Formula	Space group	Theory	Remark	Result	expt.
CoMnF6	P4/mmm	r2SCAN+U	-	maximum atomic magnetic moment μ<sub>max</sub> 3.12 Bohr magnetons; magnetisation μ<sub>0M</sub> 0.77 T; magnitude of the spin polarisation of the Fermi-level density of states 56 %; energy by which FM order is favored over the best competing order 10 meV per magnetic atom	-
orthorhombic Cr<sub>2</sub>O<sub>3</sub>F	Pmc2<sub>1</sub>	r2SCAN+U	-	maximum atomic magnetic moment μ<sub>max</sub> 2.26 Bohr magnetons; magnetisation μ<sub>0M</sub> 0.91 T; magnitude of the spin polarisation of the Fermi-level density of states 100 %; energy by which FM order is favored over the best competing order 38 meV per magnetic atom	-
tetragonal ZnMnCrO<sub>4</sub>	P4<sub>3</sub>	r²SCAN	-	maximum atomic magnetic moment μ<sub>max</sub> 3.26 Bohr magnetons; magnetisation μ<sub>0M</sub> 0.00 T; energy by which FM order is favored over the best competing order -30.1 meV per magnetic atom	-
trigonal MnCo<sub>2</sub>	P-3m1	r²SCAN	-	maximum atomic magnetic moment μ<sub>max</sub> 3.29 Bohr magnetons; magnetisation μ<sub>0M</sub> 2.32 T; magnitude of the spin polarisation of the Fermi-level density of states 37 %; energy by which FM order is favored over the best competing order 178 meV per magnetic atom	-
orthorhombic Eu<sub>2</sub>RhPd	Amm2	PBE	-	maximum atomic magnetic moment μ<sub>max</sub> 6.62 Bohr magnetons; magnetisation μ<sub>0M</sub> 1.62 T; magnitude of the spin polarisation of the Fermi-level density of states 81 %; energy by which FM order is favored over the best competing order 6 meV per magnetic atom	-
LiGaTc2O6	R3	r2SCAN+rVV10	-	maximum atomic magnetic moment μ<sub>max</sub> 1.60 Bohr magnetons; magnetisation μ<sub>0M</sub> 0.00 T; energy by which FM order is favored over the best competing order -129 meV per magnetic atom	-
B1 CeP	-	PBE	-	maximum atomic magnetic moment μ<sub>max</sub> 0.53 Bohr magnetons; magnetisation μ<sub>0M</sub> 0.14 T; magnitude of the spin polarisation of the Fermi-level density of states 64 %; energy by which FM order is favored over the best competing order 14 meV per magnetic atom	ordered moment = 0.8 μB (for Ce)
K13Fe4O17	P-1	r2SCAN+U	the magnetic order is undecided	maximum atomic magnetic moment μ<sub>max</sub> 2.34 Bohr magnetons; magnetisation μ<sub>0M</sub> 0.21 T; energy by which FM order is favored over the best competing order 1 meV per magnetic atom	-
cubic Ti<sub>5</sub>O<sub>8</sub>	F-43m	r²SCAN	the magnetic order is undecided	maximum atomic magnetic moment μ<sub>max</sub> 0.55 Bohr magnetons; magnetisation μ<sub>0M</sub> 0.23 T; magnitude of the spin polarisation of the Fermi-level density of states 43 %; energy by which FM order is favored over the best competing order 4 meV per magnetic atom	-
cubic Fe<sub>2</sub>GaSi	Fm-3m	r²SCAN	the magnetic order is undecided	maximum atomic magnetic moment μ<sub>max</sub> 0.84 Bohr magnetons; magnetisation μ<sub>0M</sub> 0.00 T; magnitude of the spin polarisation of the Fermi-level density of states 0.0 %; energy by which FM order is favored over the best competing order -3.7 meV per magnetic atom	-
rhombohedral ScNbO<sub>3</sub>	R32	r²SCAN	-	maximum atomic magnetic moment μ<sub>max</sub> 0.53 Bohr magnetons; magnetisation μ<sub>0M</sub> 0.00 T; magnitude of the spin polarisation of the Fermi-level density of states 0.0 %	-
Tl2NiMnO6	P21/c	PBE	-	maximum atomic magnetic moment μ<sub>max</sub> 2.45 Bohr magnetons; magnetisation μ<sub>0M</sub> 0.00 T; energy by which FM order is favored over the best competing order -10 meV per magnetic atom	-